Calculated properties

Q: What does HSE06 hybrid DFT give for Ba4CaTe5 (I4/mmm) (on the lattice of Sr4CaTe5) (remark: without LO-TO splitting)?
A: The highest Γ-point phonon frequency is 199 cm^-1.

Q: What does GGA-PBEsol give for BaPt4Cd (F-43m) (-1% biaxial strain in the (001) plane) (remark: without LO-TO splitting)?
A: The highest Γ-point phonon frequency is 212 cm^-1.

Q: What does HSE06 hybrid DFT give for SrRhZn (P-6m2) (remark: without LO-TO splitting)?
A: The highest Γ-point phonon frequency is 218 cm^-1.

Task: estimate the r2SCAN meta-GGA result for BaMgSbF (P4/nmm) (remark: without LO-TO splitting).
Answer: highest Γ-point phonon frequency 291 cm^-1

Q: What does GGA-PBEsol give for Sr6SnGeNF (F-43m) (remark: without LO-TO splitting)?
A: The highest Γ-point phonon frequency is 390 cm^-1.

Task: estimate the PET-OMAD-S (machine-learned potential) result for CaMg2NAs (P4/mmm) (remark: without LO-TO splitting).
Answer: highest Γ-point phonon frequency 521 cm^-1

Task: estimate the GGA-PBEsol result for PbSe2 (Pa-3) (+2.4% biaxial strain in the (111) plane, other dimensions held) (remark: without LO-TO splitting).
Answer: highest Γ-point phonon frequency 261 cm^-1

Q: What does r2SCAN+D3(BJ) give for 1T-NbTe2 (-0.5% uniaxial strain along [1-100]) (remark: without LO-TO splitting)?
A: The highest Γ-point phonon frequency is 266 cm^-1.
Measurements on unstrained NbTe2 (monoclinic distorted 1T, C2/m) find a highest zone-centre phonon of 254.1 cm⁻¹ (Raman spectroscopy).